At the r2SCAN level, cubic Y2Cr2O7 [Fd-3m, #227] shows a ΔEf of -2.97 eV per atom.

At the PBE level, tetragonal NaFe2Ge2 [I4/mmm, #139] shows a ΔEf of -0.02 eV per atom.

According to r2SCAN, Ba2Mn2P2O [R-3m] has a ΔEf of -1.44 eV per atom.

At the PBE level, Ba3Co2H12 [P-3m1] shows a ΔEf of -0.42 eV per atom.

According to r²SCAN+D4, rhombohedral CuNbBr6 [R-3, #148] has a ΔEf of -0.81 eV per atom.

According to r²SCAN+U, monoclinic Li5Mn4O10 [C2, #5] has a ΔEf of -2.08 eV per atom.

At the r2SCAN level, pyrite-type NiP2 shows a ΔEf of -0.43 eV per atom. When NiP2 (C2/c) is measured, the formation enthalpy is -129 kJ/mol (powder, thermochemical tables).

According to r²SCAN+rVV10, monoclinic K2Ag2SnSe4 [P2/c, #13] has a ΔEf of -0.75 eV per atom.

According to r2SCAN, GdRh3Pb2 [P-3m1] has a ΔEf of -0.38 eV per atom.

At the PBE level, orthorhombic CsCuMgF6 [Imma, #74] shows a ΔEf of -2.47 eV per atom.

According to r²SCAN+rVV10, cubic double perovskite Sr2CrNbO6 has a ΔEf of -3.15 eV per atom.

According to r²SCAN+U, triclinic Co4F11 [P1, #1] has a ΔEf of -2.10 eV per atom.

According to r2SCAN, rhombohedral KZn4SbAs2 [R-3m, #166] has a ΔEf of -0.33 eV per atom.

According to r2SCAN, orthorhombic Sc3NiCuSi [Amm2, #38] (NM calculation) has a ΔEf of -0.52 eV per atom.

At the PBE level, tetragonal CaPd2O4 [I4_1/a, #88] shows a ΔEf of -1.17 eV per atom.

At the r²SCAN+rVV10 level, MnNiBe2P [P4/nmm] shows a ΔEf of -0.34 eV per atom.